crystal; space group; case; theory; result; expt.
LaCo2AlO5; P-1; -; r²SCAN+U; theoretical minimum direct band gap 2.66 eV; -
Ba5Sc2Ru2O13; Cmcm; -; DFT-HSE06; theoretical minimum direct band gap 2.24 eV; -
SbCN2S2F6; P-1; -; DFT-HSE06; theoretical minimum direct band gap 3.47 eV; -
Zr3P6O17F8; P2_1/m; -; DFT-HSE06; theoretical minimum direct band gap 6.06 eV; -
Bi2ZrSnS6; Pmn2_1; nonmagnetic calculation; r²SCAN+rVV10; theoretical minimum direct band gap 1.17 eV; -
Sb2O3; Fd-3m; -; DFT-HSE06; theoretical minimum direct band gap 4.51 eV; Sb2O3 (Pccn): optical gap 3.32 eV (taking the transition as direct, at an unstated temperature, by diffuse reflectance, on a powder)
GaC3N5; P2_1/c; -; r²SCAN+rVV10; theoretical minimum direct band gap 2.41 eV; -
Cu(OH)Br; P21/c; -; HSE06+D3; "theoretical minimum direct band gap 3.03 eV; D_calc 4.56 g/cm³"; -